Within HSE06 hybrid DFT, CdBe2STe2 (space group C222) (remark: doubtful) is found to have a CBM effective mass of 0.21 m_e.
Experimentally, InN (P63mc) has a volume of 15.39 Å³/atom (diffraction). rock-salt indium mononitride (space group Fm-3m) was studied in HISS, where its mean atomic volume equals 12 A^3/atom.
Within DFT (PBEsol), BaScAuTe3 (space group Cmcm) is found to have a mean atomic volume of 29 A^3/atom.
Li4OI2 (space group I4/mmm) was studied in MS-PBEl (remark: doubtful: it relaxed to a cell whose proportions differ from the given one's by over 8%), where its mean atomic volume equals 20 A^3/atom.
Zn4S2SeTe (space group I-42m) was studied in DFT-LDA, where its mean atomic volume equals 21 A^3/atom.
Within DFT (PBEsol), TiCoCuAl (space group Pmmm) is found to have a density of 6.468 g/cc, a mean nearest-neighbour distance of 2.496 Å, a lattice constant a of 2.959 Å, a unit cell dimension b of 4.021 Å, a c-axis lattice parameter of 4.258 Å and an average distance from the Cu site to its 14 nearest neighbors of 2.713 Å.
Within HSE06 hybrid DFT, HgInAlTe4 (space group I-4) is found to have a mean atomic volume of 35 A^3/atom.
Within HISS, 1T-platinum ditelluride is found to have a softest optical mode frequency at q = 0 (negative if unstable) of 130.3 cm⁻¹.
LaZn4Ag2 (space group I4/mmm) was studied in mBEEF, where its DOS within ~0.2 eV of EF equals 0.282 states/eV per atom.
TaMnIrAl (space group F-43m) (+0.75% [111] uniaxial strain) was studied in DFT-LDA, where its strain energy per atom equals 0.792 meV/atom and its tension-positive uniaxial stress equals 2.482 GPa.
W4SeS3Te4 (space group Cm) was studied in r2SCAN+D3(BJ), where its density equals 8.665 g/cc, its mean nearest-neighbour distance equals 2.515 Å, its lattice constant a equals 11.54 Å, its unit cell dimension b equals 6.716 Å, its c-axis lattice parameter equals 8.303 Å and its conventional-cell β equals 122.2 °.
Within r2SCAN meta-GGA, Ru3Pt (space group Pm-3m) (on the lattice of Fe3Pt) is found to have a mean nearest-neighbour distance of 2.648 Å and an average distance from the Ru site to its 12 nearest neighbors of 2.648 Å.